First-principles data

We ran DFT (PBEsol) on Ti<sub>4</sub>Co<sub>5</sub>Ni (space group P4/mmm) ((110)-plane biaxial strain: -0.5%) (remark: doubtful) and found that its net magnetic moment μ is 0.08 μB/atom.

When Lu2CoAl8 (space group P4/mmm) (at 6 GPa) is calculated with DFT (PBEsol), the lattice parameter a is 4.062 Å, the c is 10.74 Å, the D<sub>calc</sub> is 5.855 g/cm³, the mean nearest-neighbour (NN) spacing is 2.656 Å, the smallest first-neighbour distance of cobalt is 2.398 Å and the first-shell Co bond distance (max.) is 2.398 Å.

We ran PET-OMat-S (machine-learned potential) on PtPdGeSi (space group Pmc2<sub>1</sub>) and found that its ΔH<sub>f</sub> is -0.52 eV/atom.

When AgCd2AlTe4 (space group Amm2) is calculated with PBE+D4 (remark: doubtful: it includes the strain energy of another functional's geometry), the total energy with respect to the Pmm2-ordered phase is -15.71 meV atom⁻¹.

When cotunnite-type CaH<sub>2</sub> is calculated with DFT (PBEsol), the frequency of the lowest Γ-point optical mode (negative values denote imaginary frequencies) is 126.8 cm^-1, the ⟨ε<sub>∞</sub>⟩ is 4.683 and the isotropically averaged refractive index n(λ → ∞) is 2.164.

When Ni6BC2 (space group P-62m) is calculated with DFT (LDA), the electronic density of states near the Fermi level (within about 0.2 eV) is 0.455 states/eV per atom.

We ran PET-OMat-S (machine-learned potential) on Cd4Mg2S3Se3 (space group P3m1) and found that its c<sub>44</sub> is 14.88 GPa, its Poisson's ratio (Voigt–Reuss–Hill average) is 0.350, its polycrystalline longitudinal elastic wave velocity v<sub>l</sub> is 4.065 km s⁻¹, its transverse sound velocity v<sub>t</sub> of the polycrystalline aggregate is 1.953 km s⁻¹ and its Debye temperature from elastic constants is 218.0 K.

We ran GFN1-xTB (tight binding) on WMo2ReS8 (space group Pmm2, no. 25) (-1.5% uniaxial strain along [001]) (remark: doubtful: it relaxed to a cell whose proportions differ from the given one's by over 8%) and found that its average volume per atom is 17.3 Å^3/atom.

When InGaAlAs<sub>3</sub> (space group P3m1) is calculated with PET-OMat-S (machine-learned potential), the ΔH<sub>f</sub> is -0.32 eV/atom.

We ran rVV10 on ordered Hf<sub>0.5</sub>Zr<sub>0.5</sub>O<sub>2</sub> (space group Pc) (at a pressure of 12 GPa) (remark: doubtful) and found that its effective mass of electrons is 0.92 m_e.

We ran DFT (PBEsol) on HfTi3O8 (space group P-42m) and found that its average volume per atom is 10.0 Å^3/atom.

When Sr<sub>3</sub>ZrHfTiO<sub>9</sub> (space group Amm2) ((100)-plane biaxial strain: -0.75%) is calculated with DFT (r2SCAN), the harmonic mean of the directional hole effective masses is 1.421 m_e, the E<sub>strained</sub> − E<sub>unstrained</sub> is 1.891 meV atom⁻¹ and the average in-plane stress (tensile positive) is -2.895 GPa.

When In3Pb2Se2 (space group R-3m) is calculated with DFT (r2SCAN), the electronic density of states near the Fermi level (within about 0.2 eV) is 0.564 states/eV per atom.

When spinel MgRh<sub>2</sub>O<sub>4</sub> is calculated with DFT (PBEsol) (remark: without LO-TO splitting), the ω<sub>max</sub>(Γ) is 606 cm^-1.

We ran DFT (LDA) on HfSSe (space group P3m1) (-4.5% [0001] uniaxial strain) and found that its E<sub>strained</sub> − E<sub>unstrained</sub> is 9.613 meV atom⁻¹ and its uniaxial stress (+ tensile, − compressive) is -3.063 GPa.

When Sb<sub>3</sub>B<sub>5</sub>N<sub>8</sub> (space group Pmm2) (at a pressure of 1 GPa) is calculated with DFT (LDA), the average volume per atom is 11.9 Å^3/atom.

We ran DFT (LDA) on Cd<sub>4</sub>Zn<sub>2</sub>SSe<sub>5</sub> (space group P3m1) ((0001)-plane biaxial strain: -1.5%) and found that its effective mass of electrons is 0.05 m_e.

We ran EAM (force field) on 4H-Ag (space group P63/mmc) (started as P63/mmc) and found that its Debye temperature from elastic constants is 219.8 K. In experiments on Ag (Fm-3m), the Debye temperature is 227 K (from the heat capacity).

We ran rSCAN on ZrGeSiO<sub>6</sub> (space group P2) and found that its effective mass of electrons is 0.69 m_e.

When TiV2N3 (space group I4/mmm) is calculated with DFT (PBEsol), the D<sub>calc</sub> is 6.058 g/cm³, the mean nearest-neighbour (NN) spacing is 2.018 Å, the lattice parameter a is 2.912 Å, the c is 12.40 Å and the V-site bond length averaged over the 6 nearest neighbours is 2.063 Å.

When CoZnTe<sub>2</sub> (space group P-4m2) (+3% biaxial strain parallel to (001), zero out-of-plane strain) is calculated with DFT (r2SCAN), the calculated VBM–CBM gap is 1.05 eV.

We ran DFT (PBE) on ZrCo<sub>6</sub>Ge<sub>6</sub> (space group P6/mmm) and found that its average volume per atom is 13.3 Å^3/atom. Experimentally, it has a volume of 13.32 Å³/atom (diffraction).

When fcc Cu is calculated with DFT (PBEsol), the average volume per atom is 11.3 Å^3/atom. Experimentally, it has a volume of 11.60 Å³/atom (diffraction).

When MoRu (space group P-6m2) (-3.6% biaxial strain in the (0001) plane) is calculated with MACE-MPA-0 (machine-learned potential), the average volume per atom is 14.3 Å^3/atom.

We ran DFT (PBE) on YSc2InN4 (space group P2/m) and found that its lattice parameter a is 5.685 Å, its lattice constant b is 3.310 Å, its c is 5.751 Å, its D<sub>calc</sub> is 5.705 g/cm³, its mean nearest-neighbour (NN) spacing is 2.299 Å and its β (conventional cell) is 109.8 degrees.

We ran HSE06@PBE on GeSi2N4 (space group Pm) (-0.75% biaxial strain in the (100) plane) and found that its calculated smallest direct gap is 5.135 eV.

We ran rev-vdW-DF2 on Li<sub>2</sub>HCl (space group R-3m) (+3% [1-100] uniaxial strain) and found that its average volume per atom is 13.3 Å^3/atom.

We ran PET-OMat-S (machine-learned potential) on TiTaRu<sub>2</sub> (space group P4/mmm) and found that its incompressibility is 225 GPa.

When ordered SnSe<sub>0.5</sub>Te<sub>0.5</sub> (space group R-3m) is calculated with DFT (PBE), the average volume per atom is 30.7 Å^3/atom.

When ScAl<sub>4</sub>BN<sub>6</sub> (space group P3m1) is calculated with PET-OMat-S (machine-learned potential), the average volume per atom is 10.5 Å^3/atom.

We ran DFT (PBE) on NbNi<sub>3</sub> (space group Pm-3m) (at a pressure of 7.5 GPa) and found that its average volume per atom is 12.2 Å^3/atom. Experiment gives NbNi3 (Pmmn) at ambient pressure a volume of 12.32 Å³/atom (diffraction).

When HfSe<sub>2</sub> (space group Pa-3) is calculated with DFT (LDA), the incompressibility is 104 GPa.